SnGeSSe (Pmc21), +2% biaxial strain in the (001) plane
functional: rev-vdW-DF2
first-shell Ge bond distance (max.): 2.584 angstrom
perpendicular strain ε⊥ along the (001) normal: -1.109 %

Al2PAs (R3m, rhombohedral), +2% equibiaxial strain in (0001)
functional: GW (G0W0@PBE)
calculated bandgap energy: 2.0 eV

MgCd3Zn2S6 (P3m1)
functional: HSE06@PBE
calculated minimum direct band gap: 2.273 eV

AlRuNb4C2 (P-3m1, trigonal), +2.25% [0001]/[11-20] shear strain
functional: PET-OMAD-S (machine-learned potential)
total energy per atom referenced to zero strain: 1.506 meV atom⁻¹
τ: 1.563 GPa

zinc-blende gallium bismide
functional: r2SCAN+rVV10
volume: 32 Å³ per atom

SnGeSb4Se8, ultrathin sheet
functional: PBEsol+D3(BJ)
remark: doubtful
E_vac − E_VBM: 5.3 eV

cuprite (dicopper oxide), -1.5% [001] uniaxial strain
functional: MACE-MPA-0+D3(BJ) (machine-learned potential)
frequency of the lowest Γ-point optical mode (negative values denote imaginary frequencies): 47.25 cm-1

rhombohedral chromium trichloride (R-3, rhombohedral), -1.5% [11-20] uniaxial strain
functional: rVV10
volume: 22 Å³ per atom
experimental value: unstrained CrCl3 (P3212): volume = 22.60 Å³/atom (diffraction)

ZnNi4Mn2Ge (C2/m, monoclinic), +2.4% [001] uniaxial strain
functional: WC
magnetization M: 1.0 μB per atom

InGaSnO5 (P2/m), -1.5% biaxial strain in the (001) plane
functional: DFT-PBE
first-shell Sn bond distance (max.): 2.161 angstrom
perpendicular strain ε⊥ along the (001) normal: 1.529 %

D022 Pd3Ta
functional: DFT (LDA)
average DOS within approximately ±0.2 eV of the Fermi level: 0.365 states/eV per atom
average Fermi velocity: 5.321 10⁵ m/s

NbSiC2 (P6_3mc, hexagonal), -0.8% [11-20] uniaxial strain
functional: PET-OMat-S (machine-learned potential)
total energy per atom referenced to zero strain: 0.616 meV atom⁻¹
stress along the uniaxial loading direction (positive for tension): -2.076 GPa

Hg3S2Se (I-4m2, tetragonal)
functional: DFT-PBEsol
remark: without LO-TO splitting
highest phonon wavenumber at q = 0 (without LO–TO splitting): 257 cm-1

Mg4S3Te (P3m1, trigonal)
functional: DFT-PBEsol
volume: 25 Å³ per atom

ZnNiMn2 (P4/mmm, tetragonal), +1% [100] uniaxial strain
functional: DFT-PBEsol
average DOS within approximately ±0.2 eV of the Fermi level: 0.726 states/eV per atom
average Fermi velocity: 3.264 10⁵ m/s
spin polarisation in the vicinity of the Fermi level: -44.58 %
largest on-site spin moment: 3.332 Bohr magnetons
total energy per atom referenced to zero strain: 0.104 meV atom⁻¹
stress along the uniaxial loading direction (positive for tension): 0.294 GPa

Nb2HfN3 (P4/mmm, tetragonal)
functional: WC
average DOS within approximately ±0.4 eV of the Fermi level: 0.450 states/eV per atom

AlCuCo2 (P4/mmm, tetragonal)
functional: PET-OMat-S (machine-learned potential)
bulk modulus K: 166 GPa

CuP2BiSe6 (P-31c), +1.5% uniaxial strain along [11-20], other dimensions held
functional: MACE-MPA-0+D3(BJ) (machine-learned potential)
total energy per atom referenced to zero strain: -0.211 meV atom⁻¹
stress along the uniaxial loading direction (positive for tension): 0.683 GPa

AlB3N4 (Imm2, orthorhombic), at 3 GPa
functional: r2SCAN+D3(BJ)
calculated bandgap energy: 3.6 eV

nickeline (nickel monoarsenide), at 7.5 GPa
functional: DFT-PBEsol
volume: 13 Å³ per atom
experimental value: NiAs (P63/mmc) at ambient pressure: volume = 14.07 Å³/atom (diffraction)

TiSiC2 (P3m1, trigonal), +2% equibiaxial strain in (0001)
functional: PW91
calculated bandgap energy: 1.2 eV

FeCl2 (R-3m)
functional: r2SCAN+rVV10
average DOS within approximately ±0.2 eV of the Fermi level: 0.697 states/eV per atom
average Fermi velocity: 1.677 10⁵ m/s
spin polarisation in the vicinity of the Fermi level: -100 %
largest on-site spin moment: 3.608 Bohr magnetons
experimental value: ordered moment = 4.4 μB (hexagonal, for Fe, neutron diffraction)

GaAuMg (P-62m, hexagonal), +2% equibiaxial strain in (11-20)
functional: MS2
average DOS within approximately ±0.2 eV of the Fermi level: 0.317 states/eV per atom

BaSrCaMgGe2O8 (P3m1)
functional: DFT-PBE
formation energy from the elements: -2.5 eV atom⁻¹

Se2S (C2, monoclinic), -1% equibiaxial strain in (001)
functional: PBE+D3(BJ)
remark: doubtful
orientationally averaged electronic relative permittivity εr,∞: 14.09
direction-averaged n(0): 3.753

Al3SbAs2 (P3m1)
functional: DFT (LDA)
directionally averaged hole effective mass (harmonic mean): 0.235 mₑ

spinel cadmium aluminum sulfide
functional: SevenNet-0+D3(BJ) (machine-learned potential)
volume: 19 Å³ per atom
experimental value: CdAl2S4 (I-4): volume = 22.82 Å³/atom (diffraction)

Zn2CuNi (Pmmm, orthorhombic), +2.4% biaxial (010) strain at constant perpendicular cell length
functional: DFT-PBE
mean NN distance: 2.589 angstrom
d_min(Cu–first shell): 2.630 angstrom
first-shell Cu bond distance (max.): 2.782 angstrom

LuScO3 (P3m1, trigonal)
functional: DFT-PBE
volume: 12 Å³ per atom

Mg4CuAs3 (P-6m2, hexagonal), at 6 GPa
functional: DFT-PBE
average DOS within approximately ±0.2 eV of the Fermi level: 0.269 states/eV per atom

Al2GaAs2P (P3m1, trigonal)
functional: PET-OMAD-S (machine-learned potential)
bulk modulus K: 71 GPa

NbZr2AlO8 (I-4, tetragonal), -2% [001] uniaxial strain
functional: DFT-PBEsol
conduction-band effective mass: 1.30 mₑ